DFT results

Experiment gives Cl2 Cu1 O2 Sr2 (I4/mmm) a highest zone-centre phonon of 512 cm⁻¹ (infrared). r²SCAN predicts that Cl2 Cu1 O2 Sr2 (I4/mmm, #139) (remark: without LO-TO splitting) has a highest Γ-point phonon frequency of 510 cm-1.
r2SCAN+rVV10 predicts that NiIr2Se5 (Cmcm) (remark: has imaginary modes; without LO-TO splitting) has a highest Γ-point phonon frequency of 301 cm-1.
r²SCAN gives Tm2Si2O7 (C2/m) (remark: without LO-TO splitting) a highest Γ-point phonon frequency of 1100 cm-1.
PBEsol+U predicts that CaNb3O8 (Cm) (remark: without LO-TO splitting) has a highest Γ-point phonon frequency of 909 cm-1.
r2SCAN+U predicts that ordered scheelite-type Bi₃FeMo₂O₁₂ (remark: without LO-TO splitting) has a highest Γ-point phonon frequency of 899 cm-1.
r²SCAN predicts that Ca5 N2 Se2 (C2/m, #12) (remark: without LO-TO splitting) has a highest Γ-point phonon frequency of 413 cm-1.
r²SCAN gives pentlandite-type Co₈RhS₈ (remark: without LO-TO splitting) a highest Γ-point phonon frequency of 451 cm-1.
r2SCAN+rVV10 gives Ba2 Cl1 P7 (P2₁/m, #11) (remark: without LO-TO splitting) a highest Γ-point phonon frequency of 484 cm-1.